First-principles data

Calculations on FeIrNiAl [Pmmm] with MS-B86bl yield a volume of 12.6 Å³/atom. With GGA-PBEsol, we obtain for ScSe [P6₃/mmc] a volume of 19.8 Å³/atom. Experiment gives ScSe (Fm-3m) a volume of 20.09 Å³/atom (diffraction). Calculations on La₂Y₃LuO₉ [P3m1] with GGA-PBEsol yield a hole mass (harmonic mean over directions) of 7.125 m_e. With PET-OMat-S (machine-learned potential), we obtain for TaNbW₄Mo₂ [P-4m2] a formation energy of -0.09 eV/atom. Calculations on UIr3B2 [P6/mmm] (+1.5% uniaxial strain along [0001], other dimensions held) with PET-OMat-S (machine-learned potential) (remark: without LO-TO splitting) yield a highest zone-center phonon frequency of 638 cm-1. With WC, we obtain for FeCo3Al2 [P4/mmm] (+1% uniaxial strain along [001]) an energy relative to the unstrained cell of 0.624 meV/atom and a uniaxial stress, positive in tension of 1.792 GPa. Calculations on Li₅AgO₄ [C2/m] with HSE yield an onset of strong absorption (10 per μm) of 3.547 eV, a reflectance at 589 nm of 12.64 %, a refractive index at 589 nm of 2.104, an extinction coefficient at 589 nm of 0.000, a refractive index at 193 nm of 1.250 and an extinction coefficient at 193 nm of 0.564. With DFT-LDA, we obtain for RhTeBr [P3m1] a bulk modulus of 36 GPa. With r²SCAN, we obtain for Ga3BP4 [P-4m2] (Pmm2 order) an energy relative to the P-4m2 order of -0.003 meV/atom. With r²SCAN, we obtain for V₆Ga₂C [P4/mmm] a volume of 12.7 Å³/atom. With HSE, we obtain for As₂O₃ [P6₃mc] (external pressure of 12 GPa) an onset of strong absorption (10 per μm) of 3.309 eV, a reflectance at 589 nm of 25.14 %, a refractive index at 589 nm of 3.012, an extinction coefficient at 589 nm of 0.000, a refractive index at 193 nm of 2.781 and an extinction coefficient at 193 nm of 1.814. When As2O3 (arsenolite, Fd-3m) at ambient pressure is measured, the refractive index is 1.75 (cubic, isotropic). With r²SCAN, we obtain for SnMg4O5 [I4/mmm] a volume of 11.2 Å³/atom.